| Compound | Symmetry | Case | observed | Theory | Remark | Result |
|---|---|---|---|---|---|---|
| HfTiGa4Al6 | I-42m | - | - | GGA-PBEsol | - | mean atomic volume 17 Å³ per atom |
| RbSbV2O6 | I-42m | at 9 GPa | - | r²SCAN | - | unit-cell parameter a 5.329 Å; unit-cell edge length c 7.690 Å; calculated density 6.160 g/cm³; mean nearest-neighbour distance 2.031 Å; shortest center-to-vertex distance in the Rb coordination polyhedron 2.601 Å; longest Rb bond length in the first coordination shell 2.835 Å |
| Y2NiGa | P4/mmm | - | - | r²SCAN | - | enthalpy of formation -0.5 eV atom⁻¹ |
| C16H4Cl4As4 | P-1 | at 1.5 GPa | - | rVV10 | - | calculated density 2.702 g/cm³ |
| Pb2SnZnSe4 | P4/mmm | - | - | r²SCAN | - | reflectivity at 589 nm 52.94 %; real refractive index (589 nm) 5.085; absorption index k at 589 nm 2.489; real refractive index (193 nm) 1.023; absorption index k at 193 nm 1.650 |
| C2H8ClNOSn | P-1 | - | - | r2SCAN+D3(BJ) | - | enthalpy of formation -0.2 eV atom⁻¹ |
| davemaoite (calcium metasilicate) | Pm-3m | -4.5% uniaxial strain along [001], other dimensions held | - | TASK | - | electron effective mass m* 0.66 m_0 |
| SrMgNiPdSi2 | P21/m | - | - | PET-OMat-S (machine-learned potential) | - | enthalpy of formation -0.6 eV atom⁻¹ |
| nitrogen | Cmcm | at 3 GPa | N2 (Pa-3): optical gap 8.5 eV (film, 6 K, VUV absorption) | r2SCAN+D3(BJ) | - | calculated band-gap energy 6.9 eV |
| Mg2In2S3Te2 | P-3m1 | - | - | HSE06+D3 | - | calculated density 4.447 g/cm³; mean nearest-neighbour distance 2.558 Å; unit-cell parameter a 4.047 Å; unit-cell edge length c 16.57 Å; mean first-shell distance ⟨R⟩ for the In site 2.373 Å |
| LuAg4 | I4/m | - | - | GGA-PBEsol | - | K0 107 GPa |
| ordered Hg0.5Zn0.5O | R-3m | - | - | HSE | - | mean atomic volume 14 Å³ per atom |
| ordered Ta0.5Nb0.5WCo4 | P3m1 | -4.5% uniaxial strain along [1-100], other dimensions held | - | HISS+SOC | - | average DOS within approximately ±0.4 eV of the Fermi level 0.616 states/eV per atom |
| YSn2 intermetallic | Cmcm | - | a = 4.398, b = 16.32, c = 4.304 Å (on the paper's own axes) | r²SCAN | - | unit-cell parameter a 4.405 Å; b lattice parameter 16.61 Å; unit-cell edge length c 4.327 Å; calculated density 6.848 g/cm³; mean nearest-neighbour distance 3.069 Å |
| lutetium scandium silver oxide (Lu2ScAgO6) | P-1 | - | - | SevenNet-0 (machine-learned potential) | - | mean atomic volume 13 Å³ per atom |
| Ti2ReIr2CoAl2 | P-4m2 | - | - | r²SCAN | without LO-TO splitting | highest optical phonon frequency at Γ 382 cm⁻¹ |